Calculated properties

We ran PBE+D3(BJ) on γ-GaSe (biaxial ε∥ = -2%, (0001) plane) and found that its lattice constant a is 3.704 Å, its lattice constant c is 24.10 Å, its density is 5.173 g/cm³, its mean distance to the nearest neighbour is 2.455 Å, its shortest distance from Ga to its first shell of neighbours is 2.448 Å and its longest distance from Ga to its first shell of neighbours is 2.463 Å. Measurements on unstrained GaSe (3-layer polytype, R3m) find a = 3.75, c = 24 Å. Measurements on unstrained GaSe (phase not stated) find a density of 5.03 g/cm³ (298 K).

We ran PBE+U on trigonal Co4V2O9 in P-3c1 and found that its lattice constant a is 5.091 Å and its lattice constant c is 13.78 Å.

We ran r2SCAN on orthorhombic ThAu in Cmcm and found that its lattice constant a is 3.867 Å, its lattice constant b is 11.78 Å, its lattice constant c is 4.583 Å, its density is 13.65 g/cm³, its mean distance to the nearest neighbour is 3.019 Å and its shortest distance from Au to its first shell of neighbours is 2.925 Å.

We ran r2SCAN on orthorhombic W2CoPt in Pmm2 (under 4 GPa pressure) and found that its lattice constant a is 2.689 Å, its lattice constant b is 4.354 Å, its lattice constant c is 4.794 Å, its density is 18.39 g/cm³, its mean distance to the nearest neighbour is 2.673 Å and its shortest distance from Co to its first shell of neighbours is 2.660 Å.

When monoclinic Hg2GeSe4 in C2 is calculated with LDA, the lattice constant a is 7.966 Å, the lattice constant b is 11.11 Å, the lattice constant c is 5.632 Å, the density is 7.438 g/cm³ and the mean distance to the nearest neighbour is 2.457 Å. As measured, Hg2GeSe4 (tetragonal, low-temperature modification, I-4) has a density of 7.2 g/cm³ (calculated from X-ray cell).

We ran PBEsol on CrFeRh4Ge2 in R-3m and found that its lattice constant a is 4.246 Å, its lattice constant c is 20.61 Å, its density is 10.29 g/cm³ and its mean distance to the nearest neighbour is 2.552 Å.

When chalcopyrite CuAlS2 in I-42d (under uniaxial strain of -2% in the [001] direction) is calculated with PBE, the lattice constant a is 5.391 Å, the lattice constant c is 10.36 Å, the density is 3.412 g/cm³, the mean distance to the nearest neighbour is 2.293 Å, the shortest distance from Al to its first shell of neighbours is 2.281 Å and the longest distance from Al to its first shell of neighbours is 2.281 Å. In the lab, unstrained CuAlS2 (I-42d) shows a = 5.31, c = 10.42 Å (experimental value quoted from Hahn et al.). In the lab, unstrained CuAlS2 (chalcopyrite, I-42d) shows a density of 3.47 g/cm³.

When trigonal TiWS3Se in P3m1 (biaxial ε∥ = +1.5%, (0001) plane) is calculated with PBE+D3(BJ), the lattice constant a is 3.304 Å, the lattice constant c is 11.95 Å, the density is 5.980 g/cm³, the mean distance to the nearest neighbour is 2.447 Å, the shortest distance from Ti to its first shell of neighbours is 2.425 Å and the longest distance from Ti to its first shell of neighbours is 2.431 Å.

When tetragonal RuNiAl3 in I4mm (biaxial ε∥ = -1%, (110) plane) is calculated with PBE, the lattice constant a is 3.080 Å, the lattice constant c is 13.91 Å, the density is 6.058 g/cm³, the mean distance to the nearest neighbour is 2.510 Å, the shortest distance from Ru to its first shell of neighbours is 2.507 Å and the longest distance from Ru to its first shell of neighbours is 3.080 Å.

When orthorhombic Sr2NiGe3 in Pnnm is calculated with PBE, the lattice constant a is 11.76 Å, the lattice constant b is 12.56 Å and the lattice constant c is 3.968 Å.

When rhombohedral InGaPAs in R3m (biaxial ε∥ = +0.5%, (0001) plane) is calculated with PBE, the lattice constant a is 4.162 Å, the lattice constant c is 20.23 Å, the density is 4.769 g/cm³, the mean distance to the nearest neighbour is 2.465 Å, the shortest distance from Ga to its first shell of neighbours is 2.383 Å and the longest distance from Ga to its first shell of neighbours is 2.532 Å.

When orthorhombic Pb2BiNbO6 in Amm2 (under uniaxial strain of +2% in the [001] direction) is calculated with PBE, the lattice constant a is 8.044 Å, the lattice constant b is 6.375 Å, the lattice constant c is 7.162 Å, the density is 7.345 g/cm³, the mean distance to the nearest neighbour is 2.066 Å and the shortest distance from Nb to its first shell of neighbours is 1.827 Å.

We ran PBEsol on trigonal Cs4Au6S5 in P31m and found that its lattice constant a is 10.24 Å, its lattice constant c is 5.325 Å, its density is 6.439 g/cm³, its mean distance to the nearest neighbour is 2.620 Å, its shortest distance from S to its first shell of neighbours is 2.298 Å and its longest distance from S to its first shell of neighbours is 2.305 Å. As measured, Cs4Au6S5 (P31m) has a = 10.243 Å (single crystal, single-crystal X-ray diffraction).

We ran PBEsol on α-Si3N4 and found that its lattice constant a is 7.771 Å, its lattice constant c is 5.633 Å, its density is 3.163 g/cm³, its mean distance to the nearest neighbour is 1.732 Å, its shortest distance from Si to its first shell of neighbours is 1.726 Å and its longest distance from Si to its first shell of neighbours is 1.753 Å. In experiments on it, a = 7.759, c = 5.613 Å (α) and the density is 3.18 g/cm³ (α, ceramic, sintered).

When monoclinic In6Se5S in Cm is calculated with PBE+D3(BJ), the lattice constant a is 16.70 Å, the lattice constant b is 4.013 Å, the lattice constant c is 12.42 Å, the density is 5.362 g/cm³, the mean distance to the nearest neighbour is 2.629 Å and the β of the conventional cell is 123.8 °.

We ran PBEsol on Pb3Ti2SnO9 in Pm (+1% biaxial strain in the (001) plane) and found that its lattice constant a is 5.773 Å, its lattice constant b is 3.999 Å, its lattice constant c is 8.840 Å, its density is 8.303 g/cm³, its mean distance to the nearest neighbour is 2.031 Å and its shortest distance from Ti to its first shell of neighbours is 1.778 Å.